Calculated properties

With GGA-PBEsol, we obtain for CdZn3O4 [Cm] a formation enthalpy of -1.34 eV per atom.
Calculations on TiBiSc2O6 [R3, no. 146] with r²SCAN (remark: doubtful: it includes the strain energy of another functional's geometry) yield a formation enthalpy of -2.96 eV per atom.
With r²SCAN, we obtain for the point defect Ga_Ge (site 1 of 6) in Ge6Si [P-1, no. 2] (sublattice concentration 1/24) (remark: doubtful: it includes the strain energy of another functional's geometry) an energy of substitution of 0.24 eV.
Calculations on the neutral point defect V_Si (next to 4 Ge) in SnSi2CGe2 [Imm2, no. 44] (30-atom supercell, elemental reference states) with LDA yield an energy of formation of 0.05 eV.
With PBE0@PBE, we obtain for GaAl2P3(11-20) surface [P3m1, no. 156] (film thickness 5.8 Å) an ionisation energy of 6.41 eV.
Calculations on the point defect Cd_Cu (next to 3 Al and 9 Cu) in Co4Cu3Al7 [P3m1, no. 156] (11.1% Cd doping) with GGA-PBE yield an electronic DOS in a window of about ±0.4 eV centered on the Fermi energy of 0.645 states/eV per atom, a degree of spin polarisation around E_F of -33.24 %, a net μ_spin per cell of 9.425 Bohr magnetons and a maximum site-projected spin moment of 1.532 Bohr magnetons.
With PBE+D3(BJ), we obtain for ordered In0.25Ga0.25Al0.5P [Cm, no. 8] a calculated band gap of 1.56 eV.
Calculations on the neutral point defect Cu_i in magnesium antimonide [P-3m1, no. 164] (Mg-rich chemical potentials, 45 atoms per supercell, biaxial ε_∥ = -1.5% in (0001)) with GGA-PBEsol yield an energy of formation of 0.77 eV.
With PET-OMat-S (machine-learned potential), we obtain for BaTl2(10-11) surface [P6_3/mmc, no. 194] (film thickness 8.0 Å) a surface energy per unit area of 0.47 J/m².
Calculations on RuRhAgAl(110) surface [F-43m, no. 216] (film thickness 8.7 Å) with PET-OMat-S (machine-learned potential) yield a surface energy per unit area of 1.40 J/m².
With PET-OMat-S (machine-learned potential), we obtain for chalcopyrite copper gallium selenide(110) surface (film thickness 5.9 Å) a surface energy per unit area of 0.30 J/m².
With GGA-PBE, we obtain for ordered Mg0.25Zn0.75O(010) surface [Amm2, no. 38] (film thickness 4.0 Å) an E_vac − E_F of 5.58 eV.
With PBE+D3(BJ), we obtain for In3Al2GaS2Se4 [Cm, no. 8] an effective mass of electrons of 0.16 m_e.
With r2SCAN+D3(BJ), we obtain for a nanosheet of HfSn3S8 [C2/m, no. 12] (2 monolayers) a cleaving energy of 0.31 J/m².
Calculations on gadolinium hexaboride [Pm-3m, no. 221] with GGA-PBEsol yield an electronic DOS in a window of about ±0.4 eV centered on the Fermi energy of 0.566 states/eV per atom, a degree of spin polarisation around E_F of -82.46 % and a maximum site-projected spin moment of 6.606 Bohr magnetons. As measured, it has an ordered moment of 6.9 μB (for Gd, by neutron diffraction).
With GGA-PBEsol, we obtain for CrB-type YbSi(001) surface (film thickness 15.3 Å) a mean distance to the closest neighbouring atom of 2.707 Å, a z_max − z_min of the slab's atomic positions of 13.86 Å and a separation of the closest pair of atoms of 2.373 Å.
With GGA-PBEsol, we obtain for zinc aluminate spinel [Fd-3m, no. 227] a formation enthalpy of -2.70 eV per atom. As measured, it has a formation enthalpy of -2071.1 kJ/mol (cubic, 298 K).
With HSE06@PBE, we obtain for ordered Cd0.25Zn0.75Se0.5S0.25Te0.25 [Cmm2, no. 35] a calculated band gap of 1.63 eV.
Calculations on the (100) face of titania(B) (film thickness 5.8 Å) with GGA-PBEsol yield an ionisation energy of 7.97 eV. Measurements on TiO2 (phase not stated) find an ionisation energy of 7.3 eV.
With GGA-PBE, we obtain for ordered Hg0.5Zn0.5O(11-20) surface [P3m1, no. 156] (film thickness 5.1 Å) an E_vac − E_CBM of 4.61 eV.
With GGA-PBEsol, we obtain for TiTa2Al9 [C2/m, no. 12] a mean nearest-neighbour (NN) distance of tantalum for a coordination number of 12 of 2.815 Å.
With GGA-PBE, we obtain for a (110)-oriented film of AlNi (approximately 10 Å thick) an electronic DOS in a window of about ±0.2 eV centered on the Fermi energy of 0.491 states/eV per atom.
Calculations on the point defect Sn_Sb in ordered InP0.5Sb0.5 [R3m, no. 160] (sublattice concentration 1/7) with GGA-PBEsol yield an electronic DOS in a window of about ±0.4 eV centered on the Fermi energy of 0.137 states/eV per atom.
With r²SCAN, we obtain for vacancy-ordered double perovskite cesium hexabromoplatinate(110) surface [Fm-3m, no. 225] (film thickness 15.0 Å) an E_vac − E_CBM of 5.09 eV.
With GGA-PBE, we obtain for K2PbPCl(100) surface [Cmmm, no. 65] (film thickness 6.5 Å) a calculated band gap of 0.00 eV.
With GGA-PBE, we obtain for FeIr3(111) surface [Pm-3m, no. 221] (film thickness 4.3 Å) (remark: doubtful) an electronic DOS in a window of about ±0.2 eV centered on the Fermi energy of 1.981 states/eV per atom.
With WC, we obtain for a (110)-oriented film of cuprous chloride (≈9 Å thick, Cl → I substitution at the outermost Cl sites) an ionisation energy of 4.47 eV.
With MACE-MPA-0 (machine-learned potential), we obtain for ordered Cd0.25Hg0.5Zn0.25S [Cm, no. 8] an incompressibility of 52 GPa.
Calculations on PtPd2Ni [R3m, no. 160] with r²SCAN (remark: doubtful) yield an electronic DOS in a window of about ±0.4 eV centered on the Fermi energy of 1.144 states/eV per atom.
With PBE+D3(BJ), we obtain for a nanosheet of HfZr2S6 [C2/m, no. 12] (2 monolayers) a mean distance to the closest neighbouring atom of 2.549 Å, an out-of-plane distance between the outermost atoms of 8.681 Å and a mean spacing of neighbouring layers of 5.759 Å.
With r2SCAN+rVV10+SOC, we obtain for CeNi2GaAs [Fmm2, no. 42] an electronic DOS in a window of about ±0.4 eV centered on the Fermi energy of 1.473 states/eV per atom.
With GGA-PBEsol, we obtain for FeCoB [Fmmm, no. 69] a total magnetic moment per atom of 0.92 μB per atom.